## HfWAs4 (Cm)
r2SCAN+rVV10 results
magnetic moment: 0.0 μB/atom

## LuIn3 (Pm-3m)
PBE results
volume: 25 Å³/atom
experimental value: volume = 23.59 Å³/atom (diffraction)

## BaLa4Y5(0001) surface (P-6m2), another cut
PBE results
surface energy: 0.5 J/m2

## NC|Si2|CH3 at +1.9% strain with 21×10¹² electrons per cm²
LDA (rigid bands) results
Stark shift of the gap: 11 meV
gate voltage: -1.63 V
capacitance-equivalent thickness: 1.68 nm

## PdS6Cl2 (P21/c)
HSE06 results
calculated least direct gap: 3.06 eV

## ScWO4F (C2/c)
r2SCAN results
volume: 16 Å³/atom

## Pd3Ga4 (Im-3m)
r2SCAN results
volume: 16 Å³/atom

## Cs2SnO2 (P-1)
r2SCAN+rVV10 results
volume: 27 Å³/atom